crystal; space group; functional; volume [Å³ per atom]; lab value
ordered InSb0.5As0.5; Cm; DFT (PBEsol); 31.2; -
tetragonal rutile vanadium(IV) oxide; -; PET-OMAD-S (machine-learned potential); 9.5; volume = 9.77 Å³/atom (diffraction)
ordered Cs0.25Rb0.25Na0.5HO; Cm; PBE+D4; 17.7; -
ferroelectric lithium metaniobate; -; SevenNet-0+D3(BJ) (machine-learned potential); 10.8; volume = 10.62 Å³/atom (293 K, diffraction)
delta-Ni2Al3; P-3m1; DFT-LDA; 13.2; -
CoNi3Ag4Cu8; P3m1; PET-OMat-S (machine-learned potential); 13.2; -
ordered LiBr0.75Cl0.25; Pm-3m; DFT (PBE); 20.0; -
MnNbAs2; P-3m1; MACE-MPA-0 (machine-learned potential); 16.9; -
Na8SeS3; Pm-3m; DFT (PBEsol); 23.5; -
Ta2NbGe3Si3; C2; DFT (PBE); 15.5; -
Zr4AlPb; P-6m2; SevenNet-0 (machine-learned potential); 22.2; -
ordered CdTe0.25Se0.75; P-43m; DFT-LDA; 28.7; -
KNa2Cl3; Immm; r2SCAN+D3(BJ); 24.5; -
Ga2AsSb; Pmc21; MACE-MPA-0+D3(BJ) (machine-learned potential); 25.7; -
ordered Ga0.5Al0.5As0.5P0.5; Cm; GFN1-xTB (tight binding); 22.2; -
ReWMoO9; P3m1; optB88-vdW; 13.9; -